Within r2SCAN meta-GGA, TlSnI3 (space group R3c) is found to have a computed band gap of 1.37 eV.

tetragonal BaRh4B4 (space group #86) was studied in DFT (PBE), where its magnetic moment equals 0.00 μB/atom.

Within r2SCAN meta-GGA, cubic MnCr4S8 (space group #216) is found to have a largest atomic moment of 3.87 μB, a magnetisation of 0.72 T, a size of the spin polarisation at Fermi level of 100 % and a lead of parallel spins over the best other order of 62 meV per magnetic atom.

NaNbO2 (space group P-6m2) was studied in r2SCAN meta-GGA, where its density equals 5.61 g/cm³, its energy above competing phases equals 14 meV/atom and its cohesive energy equals 5.75 eV/atom.

Within HSE06 with spin-orbit coupling, orthorhombic ordered In0.5Al0.5P (space group #33) is found to have a band gap with spin-orbit coupling in HSE06 of 2.50 eV, a split-off energy of the valence edge in HSE06 of 0.087 eV, a spin splitting at the valence edge in HSE06 of 0.000 meV, a Rashba coefficient of the valence edge in HSE06 of 0.01 eV Å, a spin splitting at the conduction edge in HSE06 of 4 meV and a valley splitting of the valence edge in HSE06 of 0.000 meV. When In0.5Al0.5P (alloy, F-43m) is measured, the smallest direct gap is 2.61 eV (film, 6e+17 carriers per cm³, p-type cladding layer in laser structure, photoreflectance).

tetragonal Mn2CuGe (space group #123) was studied in r2SCAN meta-GGA, where its density equals 7.37 g/cm³, its cohesive energy equals 3.65 eV/atom and its states at Fermi level equals 0.568 per eV per atom.

Within rev-vdW-DF2, rhombohedral ZnSn2Cl6 (space group #146) is found to have a density of 3.61 g/cm³.

Within r2SCAN+U, CoNbCl6 (space group R3) is found to have a volume of 25.5 Å³/atom.

tetragonal Ni2PdSe2 (space group #139) was studied in r2SCAN meta-GGA (remark: the magnetic order is undecided), where its largest atomic moment equals 0.22 μB, its magnetisation equals 0.08 T and its size of the spin polarisation at Fermi level equals 1 %.

Within GW (G0W0 from r2SCAN), tetragonal Y2Ti2O5S2 (space group #139) is found to have a computed band gap of 2.59 eV. Measurements on it find a band gap of 1.9 eV (Ruddlesden-Popper type layered perovskite, tetragonal, powder, UV-vis diffuse reflectance spectroscopy).

hexagonal NaPtSb (space group #194) was studied in r2SCAN+rVV10, where its magnetic moment equals 0.00 μB/atom.

Within r2SCAN meta-GGA, monoclinic Mn3FeSb4 (space group #12) is found to have a volume of 21.0 Å³/atom.

Within r2SCAN+rVV10, orthorhombic Na3MnO4 (space group #31) is found to have a volume of 14.3 Å³/atom.

Li2PbGeS4 (space group I-42m) was studied in r2SCAN meta-GGA, where its electronic permittivity by r2SCAN equals 6.71.

Rb2NaTlF6 (space group Fm-3m) was studied in r2SCAN+rVV10, where its computed band gap equals 4.42 eV.

tetragonal LaCrMnGe2 (space group #131) was studied in DFT (PBE), where its largest atomic moment equals 3.13 μB, its magnetisation equals 0.00 T, its size of the spin polarisation at Fermi level equals 0.0 % and its lead of parallel spins over the best other order equals -169 meV per magnetic atom.

Na2ThF6 (space group P321) was studied in r2SCAN0, where its magnetic moment equals 0.00 μB/atom.

tetragonal ZnGeN2 (space group #112) was studied in r2SCAN meta-GGA, where its formation energy equals -0.29 eV/atom.

Within r2SCAN+rVV10, triclinic TlAu3I4 (space group #2) is found to have a magnetic moment of 0.00 μB/atom.

monoclinic Cs3InBr6 (space group #14) was studied in r2SCAN+rVV10, where its formation energy equals -1.65 eV/atom.

rhombohedral BaPtH6 (space group #148) was studied in r2SCAN+rVV10, where its density equals 5.99 g/cm³, its energy above competing phases equals 76 meV/atom and its cohesive energy equals 3.27 eV/atom.

Within r2SCAN+rVV10, tetragonal PbBiO2Br (space group #123) is found to have a density of 8.68 g/cm³ and a cohesive energy of 3.93 eV/atom.

hexagonal LuCuSn (space group #194) was studied in r2SCAN meta-GGA, where its formation energy equals -0.53 eV/atom.

cubic KMn2F6 (space group #225) was studied in DFT (PBE), where its volume equals 14.8 Å³/atom.